crystal & symmetry & system & theory & remark & result & measured \\
\hline
gold tin antimonide AuSnSb & F$\bar{4}$3m & - & rSCAN & - & volume 26 Å³/atom & - \\
α-Ta$_{2}$C & P$\bar{3}$m1 & +1.2% shear strain between [11-20] and [1-100] & OFR2 & - & density of states within about 0.2 eV of the Fermi level 0.244 states/eV per atom; energy relative to the unstrained cell 1.004 meV/atom; shear stress 1.909 GPa & - \\
Ca2Ir & Fm-3m & - & PET-OMAD-S (machine-learned potential) & - & volume 26 Å³/atom & - \\
magnesium telluride MgTe & Fm$\bar{3}$m & +4.5% biaxial strain in the (111) plane & vdW-DF3-opt1 & - & calculated band gap 0.0 eV & unstrained MgTe (zincblende, F-43m): band gap 3.4 eV (direct, low temperature) \\
wurtzite BP & P63mc & - & DFT (PBEsol) & - & volume 12 Å³/atom & BP (F-43m): volume 11.68 Å³/atom (diffraction) \\
tantalum vanadium silicide TaV$_{2}$Si$_{6}$ & C222 & on the lattice of TaNb2Si6 & HSE06 hybrid DFT & - & calculated band gap 0.0 eV & - \\
NaPd3B & P6/mmm & - & HSE06 hybrid DFT & - & density of states within about 0.2 eV of the Fermi level 0.150 states/eV per atom; shear modulus (Hill average) 24.28 GPa; Young's modulus (Hill average) 68.07 GPa; elastic constant C11 204.7 GPa; elastic constant C12 92.24 GPa; elastic constant C13 42.48 GPa & - \\
LiInO2 & I41/amd & - & DFT (PBEsol) & without LO-TO splitting & top optical phonon 543 cm-1 & - \\
TiTaMoAl intermetallic & Pmmm & - & HSE06 hybrid DFT & - & lowest optical phonon at the zone centre (negative if imaginary) 141.2 cm⁻¹ & - \\
Li$_{2}$GeO$_{3}$ & Cmc2$_{1}$ & - & rigid-ion Morse (force field) & - & volume 11 Å³/atom & volume 10.66 Å³/atom (diffraction) \\
1T-HfSe$_{2}$ & P$\bar{3}$m1 & - & HSE06+D3 & - & lowest optical phonon at the zone centre (negative if imaginary) 105.2 cm⁻¹ & - \\
cesium silver rhodium chloride Cs$_{2}$AgRhCl$_{6}$ & P$\bar{3}$m1 & - & PET-OMAD-S (machine-learned potential) & - & volume 28 Å³/atom & - \\
Ti$_{4}$CN$_{3}$ & P2/m & - & r2SCAN meta-GGA & - & calculated band gap 0.0 eV & - \\
calcium tin oxide Ca$_{2}$SnO$_{4}$ & Pnma & - & HSE06 hybrid DFT & - & calculated band gap 4.1 eV & Ca2SnO4 (Pbam): band gap 5.05 eV \\
barium carbide Ba$_{2}$C$_{3}$ & Pnnm & - & GLLB-SC & - & hole mass (harmonic mean over directions) 1.089 m_e & - \\
Ra$_{2}$ZnTeO$_{6}$ & Fm$\bar{3}$m & - & HSE06 hybrid DFT & - & mean electron mass 0.23 m_e & - \\